Simulation summary

| crystal | symmetry | case | functional | remark | result | experiment |
|---|---|---|---|---|---|---|
| RuAsS | P21 | - | DFT (r2SCAN) | - | formation enthalpy -0.61 eV atom⁻¹ | - |
| CuFeO<sub>2</sub> (cuprous ferrite) | P6<sub>3</sub>/mmc | AFM ↑↓↑↓ | AM05+U | doubtful: it relaxed to a cell whose proportions differ from the given one's by over 8% | calculated E<sub>g</sub> 1.37 eV | CuFeO2 (R-3m): band gap 1.5 eV (p-type) |
| FeO (iron(II) oxide) | P6<sub>3</sub>/mmc | - | DFT (PBEsol) | - | mean nearest-neighbor separation 2.010 angstrom; c 4.228 angstrom | - |
| Ti2PtAl3 | P63/mmc | - | vdW-DF-C09 | doubtful: it includes the strain energy of another functional's geometry | formation enthalpy -0.65 eV atom⁻¹ | - |
| Ti<sub>3</sub>MoN<sub>4</sub> | R-3m | - | GFN1-xTB (tight binding) | - | elastic modulus C<sub>11</sub> 228.4 GPa; elastic modulus C<sub>12</sub> 127.3 GPa; elastic modulus C<sub>13</sub> 95.24 GPa; elastic modulus C<sub>33</sub> 189.3 GPa; elastic modulus C<sub>44</sub> -154.8 GPa | - |
| NpB<sub>2</sub> (neptunium diboride) | P6/mmm | - | DFT (PBEsol) | - | Debye temperature derived from elastic moduli 587.8 K | - |
| As<sub>2</sub>Se<sub>3</sub> (arsenic selenide) | C2/m | uniaxial strain ∥ [010]: +2% | r2SCAN+D3(BJ) | - | average volume per atom 24.1 Å^3/atom | unstrained As2Se3 (C2/m): volume 23.13 Å³/atom (diffraction) |
| TiPt4S4Se6 | P3m1 | +2.25% shear strain between [1-100] and [0001] | r2SCAN+D3(BJ) | - | mean nearest-neighbor separation 2.463 angstrom; minimum first-shell distance around S 2.402 angstrom; first-shell S bond distance (max.) 2.448 angstrom | - |
| PbGe<sub>3</sub>C<sub>2</sub> | P3m1 | biaxial ε<sub>∥</sub> = -0.75%, (11-20) plane | CHGNet 0.3.0 (machine-learned potential) | doubtful: it relaxed to a cell whose proportions differ from the given one's by over 8% | energy relative to the unstrained structure 0.687 meV per atom; ⟨σ<sub>∥</sub>⟩ (tension positive) -0.754 GPa | - |
| Mg<sub>3</sub>Al<sub>2</sub>SiO<sub>8</sub> | Cm | biaxial ε<sub>∥</sub> = +0.5%, (010) plane | DFT (r2SCAN) | - | calculated E<sub>g</sub>^dir 4.423 eV | - |
| Sn<sub>2</sub>H<sub>2</sub>Cl<sub>4</sub> | P2<sub>1</sub>/c | under 1.5 GPa | r2SCAN+rVV10 | - | hole effective mass (harmonic mean over directions) 1.562 m_0 | - |
| LaNbO<sub>4</sub> (lanthanum niobate) | I4<sub>1</sub>/amd | - | hybrid DFT (HSE06) | - | average volume per atom 16.4 Å^3/atom | LaNbO4 (C2/c): volume 13.95 Å³/atom (diffraction) |
| SrAl<sub>2</sub>TiO<sub>6</sub> | R32 | lattice fixed to that of SrAl<sub>2</sub>ZrO<sub>6</sub> | DFT (r2SCAN) | - | hole effective mass (harmonic mean over directions) 1.387 m_0 | - |
| Sr<sub>2</sub>HfPbO<sub>6</sub> | R3 | - | SevenNet-0 (machine-learned potential) | - | arithmetic mean of the Voigt and Reuss shear moduli 56.66 GPa; Young's modulus (Voigt–Reuss–Hill average) 146.7 GPa; elastic modulus C<sub>11</sub> 224.1 GPa; elastic modulus C<sub>12</sub> 103.1 GPa; elastic modulus C<sub>13</sub> 75.62 GPa; elastic modulus C<sub>33</sub> 147.4 GPa | - |
| TlRhS<sub>2</sub> | R3m | - | BEEF-vdW | - | elastic modulus C<sub>44</sub> 15.57 GPa; VRH Poisson's ratio 0.328; aggregate compressional wave velocity V<sub>P</sub> 3.595 km/s; transverse acoustic velocity v<sub>T</sub> in polycrystalline form 1.820 km/s; Debye temperature derived from elastic moduli 219.1 K | - |
| In<sub>4</sub>AlP<sub>3</sub>As<sub>2</sub> | Imm2 | - | DFT (r2SCAN) | - | calculated E<sub>g</sub>^dir 0.888 eV | - |